Within DFT-r2SCAN, Ta2W2Co2PbSn (space group Pmm2) is found to have a formation energy of 0.19 eV/atom.
Within DFT-PBEsol, orthorhombic La₂GaSe (space group Cmcm) is found to have a formation energy of -1.29 eV/atom.
Zr6TlAl6C9Sb2 (space group P-3m1) was studied in r²SCAN+rVV10, where its formation energy equals -0.62 eV/atom.
gamma-lithium iron dioxide (space group I4₁/amd) was studied in r²SCAN+U, where its formation energy equals -1.95 eV/atom. Experiment gives LiFeO2 (alloy, Fm-3m) a formation enthalpy of -750.7 kJ/mol (solution calorimetry).
Within r²SCAN+rVV10, orthorhombic CsMgScSe₂S (space group Cmcm) is found to have a formation energy of -1.79 eV/atom.
cubic CaAg₃Ti₄O₁₂ (space group Im-3) was studied in DFT-r2SCAN, where its formation energy equals -2.38 eV/atom.
monoclinic ThHfSi₂O₈ (space group C2/c) was studied in DFT-r2SCAN, where its formation energy equals -3.51 eV/atom.
Within r²SCAN+rVV10, cubic PtTcP₈F₂₄ (space group P-43m) is found to have a formation energy of -2.41 eV/atom.
Within optB86b-vdW, CsLiO (space group Pnma) is found to have a formation energy of -1.53 eV/atom.
Within DFT-r2SCAN, monoclinic Sn(PO₄)(OH)·H₂O (space group P2₁/c) is found to have a formation energy of -1.65 eV/atom.
Within DFT-r2SCAN, orthorhombic Y₄N₂Te₃ (space group Pnma) is found to have a formation energy of -1.80 eV/atom.
Within HSEsol, rhombohedral Be₄BPS₄ (space group R3m) is found to have a formation energy of -0.99 eV/atom.
trigonal Ca₃₆IrN₁₁Te₁₈ (space group P321) was studied in HSEsol, where its formation energy equals -1.43 eV/atom.
orthorhombic carborundum (space group Pbca) was studied in DFT-HSE06, where its formation energy equals -0.24 eV/atom. Measurements on SiC (3C, F-43m) find a formation enthalpy of -62.7 kJ/mol (298 K).
Rh2TiGa (space group C2/m) was studied in DFT-PBEsol, where its formation energy equals -0.84 eV/atom.
tetragonal MgAl₂GeN₄ (space group I-42m) was studied in DFT-r2SCAN, where its formation energy equals -1.15 eV/atom.
Within DFT-r2SCAN, hexagonal In₂(CN₂)₃ (space group P6₃22) is found to have a formation energy of -0.04 eV/atom.
Zr2GaSi3 (space group Pmma) was studied in DFT-r2SCAN, where its formation energy equals -0.65 eV/atom.
Within DFT-r2SCAN, orthorhombic ScNi₄Si (space group Cmmm) is found to have a formation energy of -0.58 eV/atom.
rhombohedral Sr₃Te₂Br₂ (space group R-3m) was studied in r²SCAN+rVV10, where its formation energy equals -2.18 eV/atom.
Ag5Au4Al (space group P4/m) was studied in DFT-r2SCAN, where its formation energy equals -0.11 eV/atom.
orthorhombic dinitrogen monoxide (space group Pnma) was studied in optB86b-vdW, where its formation energy equals -0.01 eV/atom.
Within DFT-r2SCAN, inverse spinel magnesium orthostannate (space group Imma) is found to have a formation energy of -2.51 eV/atom.
cubic double perovskite Ba₂ScTaO₆ was studied in DFT-r2SCAN, where its formation energy equals -3.50 eV/atom.